Simulation summary

Task: estimate the DFT (r2SCAN) result for monoclinic Bi$_3$Y$_3$La$_3$Te$_2$Se in Cm (at 4 GPa).
Answer: unit-cell parameter a 7.654 Å, length of lattice vector b 13.20 Å, unit-cell edge length c 7.598 Å, D$_{calc}$ 7.549 g/cm³, average nearest-neighbor distance ⟨d$_{NN}$⟩ 3.025 Å and minimum first-shell distance around Te 3.067 Å

Task: estimate the DFT (r2SCAN) result for trigonal Cu$_2$YLaS$_4$ in P$\bar{3}$m1 (+1.5% biaxial strain in the (11-20) plane).
Answer: unit-cell parameter a 4.283 Å, unit-cell edge length c 14.28 Å, D$_{calc}$ 3.594 g/cm³, average nearest-neighbor distance ⟨d$_{NN}$⟩ 2.307 Å, minimum first-shell distance around Y 2.794 Å and first-shell Y bond distance (max.) 2.822 Å

Experiment gives SiO2 (P42/mnm) a = 4.179, c = 2.665 Å (stishovite, 298 K, X-ray diffraction) and a density of 4.28 g/cm³ (stishovite, ambient conditions).
Q: What does DFT (PBEsol) give for stishovite (silica)?
A: The unit-cell parameter a is 4.194 Å, the unit-cell edge length c is 2.683 Å, the D$_{calc}$ is 4.228 g/cm³, the average nearest-neighbor distance ⟨d$_{NN}$⟩ is 1.768 Å and the average distance from Si to its 6 nearest neighbors is 1.783 Å.

As measured, Bi2OS2 (P4/nmm) has a = 3.961, c = 13.802 Å (tetragonal layered, CeOBiS2 type, 300 K, synchrotron powder XRD).
Task: estimate the HSE06+D3 result for tetragonal Bi$_2$OS$_2$ in P4/nmm.
Answer: unit-cell parameter a 3.927 Å, unit-cell edge length c 13.97 Å, D$_{calc}$ 7.677 g/cm³, average nearest-neighbor distance ⟨d$_{NN}$⟩ 2.488 Å, minimum first-shell distance around S 2.491 Å and first-shell S bond distance (max.) 2.802 Å

Q: What does DFT (r2SCAN) give for tetragonal NbSiSb in P4/nmm?
A: The unit-cell parameter a is 3.654 Å, the unit-cell edge length c is 8.217 Å, the D$_{calc}$ is 7.347 g/cm³ and the average nearest-neighbor distance ⟨d$_{NN}$⟩ is 2.703 Å.

As measured, Sb2Te3 (R-3m) has a density of 6.5 g/cm³ (300 K).
Q: What does hybrid DFT (HSE06) give for Sb2Te3 in Fdd2?
A: The unit-cell parameter a is 13.44 Å, the length of lattice vector b is 13.52 Å, the unit-cell edge length c is 7.775 Å, the D$_{calc}$ is 5.888 g/cm³ and the average nearest-neighbor distance ⟨d$_{NN}$⟩ is 2.902 Å.

Task: estimate the DFT (r2SCAN) result for rhombohedral SnIn$_2$MgO$_6$ in R3 (+1% uniaxial strain along [1-100]).
Answer: unit-cell parameter a 5.417 Å, unit-cell edge length c 14.26 Å, D$_{calc}$ 6.486 g/cm³, average nearest-neighbor distance ⟨d$_{NN}$⟩ 2.067 Å, minimum first-shell distance around O 2.041 Å and first-shell O bond distance (max.) 2.287 Å

Q: What does DFT (r2SCAN) give for trigonal GaTaHfC in P$\bar{3}$m1?
A: The unit-cell parameter a is 3.194 Å, the unit-cell edge length c is 13.71 Å, the D$_{calc}$ is 12.10 g/cm³ and the average nearest-neighbor distance ⟨d$_{NN}$⟩ is 2.371 Å.

Q: What does DFT (r2SCAN) give for Ti3WAl2 in P4/mmm?
A: The unit-cell parameter a is 3.235 Å, the unit-cell edge length c is 9.232 Å, the D$_{calc}$ is 6.554 g/cm³, the average nearest-neighbor distance ⟨d$_{NN}$⟩ is 2.743 Å and the average distance from Ti to its 8 nearest neighbors is 2.758 Å.

Q: What does DFT (r2SCAN) give for orthorhombic In$_2$GaZnAu$_4$Ba$_2$ in C222 (remark: doubtful: the k-mesh, or the interpolation on it, may be too coarse)?
A: The unit-cell parameter a is 6.448 Å and the unit-cell edge length c is 6.518 Å.

Q: What does DFT (r2SCAN) give for trigonal Mn$_3$Mg$_3$Se$_4$Te$_2$ in P3m1 (remark: not the ground state)?
A: The unit-cell parameter a is 4.300 Å, the unit-cell edge length c is 21.12 Å, the D$_{calc}$ is 3.972 g/cm³ and the average nearest-neighbor distance ⟨d$_{NN}$⟩ is 2.589 Å.

Q: What does DFT (r2SCAN) give for monoclinic Al$_2$Mo$_3$Nb$_2$Ta in C2?
A: The unit-cell parameter a is 7.133 Å, the length of lattice vector b is 7.154 Å, the unit-cell edge length c is 5.084 Å, the D$_{calc}$ is 9.070 g/cm³, the average nearest-neighbor distance ⟨d$_{NN}$⟩ is 2.598 Å and the lattice angle β of the conventional cell is 90.29 deg.

Task: estimate the hybrid DFT (HSE06) result for RbLiWO4 in I-4.
Answer: unit-cell parameter a 5.793 Å, unit-cell edge length c 8.021 Å, D$_{calc}$ 4.198 g/cm³, average nearest-neighbor distance ⟨d$_{NN}$⟩ 1.967 Å, minimum first-shell distance around Rb 2.988 Å and first-shell Rb bond distance (max.) 3.523 Å

Task: estimate the hybrid DFT (HSE06) result for orthorhombic HgCd$_2$S$_2$Te in Imm2.
Answer: unit-cell parameter a 4.332 Å, length of lattice vector b 12.98 Å, unit-cell edge length c 6.094 Å, D$_{calc}$ 5.983 g/cm³ and average nearest-neighbor distance ⟨d$_{NN}$⟩ 2.599 Å

Q: What does DFT (r2SCAN) give for orthorhombic ReTi$_2$V$_9$ in Cmmm (+2% biaxial strain in the (010) plane)?
A: The unit-cell parameter a is 4.336 Å, the length of lattice vector b is 12.66 Å, the unit-cell edge length c is 6.156 Å, the D$_{calc}$ is 7.274 g/cm³, the average nearest-neighbor distance ⟨d$_{NN}$⟩ is 2.554 Å and the minimum first-shell distance around V is 2.480 Å.

Task: estimate the r²SCAN+rVV10 result for SnPtS3Te in P3m1.
Answer: unit-cell parameter a 3.676 Å, unit-cell edge length c 11.76 Å, D$_{calc}$ 6.483 g/cm³ and average nearest-neighbor distance ⟨d$_{NN}$⟩ 2.553 Å

Q: What does DFT (r2SCAN) give for tetragonal SnPt$_5$Sb in P4/mmm?
A: The unit-cell parameter a is 4.005 Å, the unit-cell edge length c is 7.680 Å, the D$_{calc}$ is 16.39 g/cm³ and the average nearest-neighbor distance ⟨d$_{NN}$⟩ is 2.735 Å.

When TiSi2 (Fddd) is measured, a = 4.8, b = 8.268, c = 8.552 Å (diffraction, on the paper's own axes). When unstrained TiSi2 (orthorhombic, Fddd) is measured, the density is 4.15 g/cm³ (theoretical density).
Task: estimate the DFT (r2SCAN) result for C54 TiSi2 in Fddd (-1% biaxial strain in the (010) plane).
Answer: unit-cell parameter a 4.734 Å, length of lattice vector b 8.243 Å, unit-cell edge length c 8.433 Å, D$_{calc}$ 4.200 g/cm³, average nearest-neighbor distance ⟨d$_{NN}$⟩ 2.505 Å and minimum first-shell distance around Ti 2.522 Å

Q: What does DFT (r2SCAN) give for Y6InBiO2 in Fm-3m?
A: The unit-cell parameter a is 9.573 Å, the D$_{calc}$ is 6.733 g/cm³, the average nearest-neighbor distance ⟨d$_{NN}$⟩ is 2.591 Å, the minimum first-shell distance around In is 3.384 Å and the first-shell In bond distance (max.) is 3.384 Å.

Q: What does DFT (r2SCAN) give for tetragonal NbTlNa$_2$O$_4$ in I$\bar{4}$2m (-3% biaxial strain in the (001) plane)?
A: The unit-cell parameter a is 5.709 Å, the unit-cell edge length c is 8.132 Å, the D$_{calc}$ is 5.104 g/cm³, the average nearest-neighbor distance ⟨d$_{NN}$⟩ is 2.074 Å, the minimum first-shell distance around Na is 2.293 Å and the first-shell Na bond distance (max.) is 2.293 Å.

Experiment gives AlN (F-43m) a = 4.38 Å (zincblende, 298 K). Experiment gives AlN (P63mc) a density of 3.23 g/cm³ (typical polycrystalline ceramic).
Q: What does DFT (r2SCAN) give for 3C-aluminum nitride?
A: The unit-cell parameter a is 4.370 Å, the D$_{calc}$ is 3.262 g/cm³, the average nearest-neighbor distance ⟨d$_{NN}$⟩ is 1.892 Å and the average distance from Al to its 4 nearest neighbors is 1.892 Å.

Experimentally, unstrained Sb (A7, alpha-arsenic type, R-3m) has a = 4.3, c = 11.252 Å. Experimentally, unstrained Sb (α, R-3m) has a density of 6697 kg/m³ (298 K).
Q: What does DFT (r2SCAN) give for A7 antimony (-1% biaxial strain in the (11-20) plane)?
A: The unit-cell parameter a is 4.314 Å, the unit-cell edge length c is 11.50 Å, the D$_{calc}$ is 6.494 g/cm³, the average nearest-neighbor distance ⟨d$_{NN}$⟩ is 2.909 Å, the minimum first-shell distance around Sb is 2.909 Å and the first-shell Sb bond distance (max.) is 2.922 Å.

In the lab, unstrained Sn (beta-Sn, tetragonal, I41/amd) shows a = 5.83, c = 3.182 Å (powder, XRD). In the lab, unstrained Sn (white tin (β, body-centred tetragonal), I41/amd) shows a density of 7.3 g/cm³.
Task: estimate the DFT (r2SCAN) result for β-Sn in I41/amd (-1% biaxial strain in the (110) plane).
Answer: unit-cell parameter a 5.857 Å, unit-cell edge length c 3.174 Å, D$_{calc}$ 7.243 g/cm³, average nearest-neighbor distance ⟨d$_{NN}$⟩ 3.034 Å, minimum first-shell distance around Sn 3.034 Å and first-shell Sn bond distance (max.) 3.174 Å

Measurements on Be3N2 (P63/mmc) find a = 2.841, c = 9.693 Å (β) and a density of 2.71 g/cm³ (β, hexagonal, theoretical density).
Q: What does DFT (r2SCAN) give for hexagonal beryllium nitride?
A: The unit-cell parameter a is 2.836 Å, the unit-cell edge length c is 9.728 Å, the D$_{calc}$ is 2.698 g/cm³ and the average nearest-neighbor distance ⟨d$_{NN}$⟩ is 1.685 Å.